Simulation summary

When C54 Si2Ti (space group Fddd) (+3% axial strain in the [001] direction) is calculated with PBE, the volume per atom is 14.5 Å³/atom. In the lab, unstrained Si2Ti (Fddd) shows a volume of 14.14 Å³/atom (diffraction).

When NbO4V (space group Cmmm) ((001) biaxial strain, ε = +2%) is calculated with r2SCAN, the calculated band gap is 0.00 eV.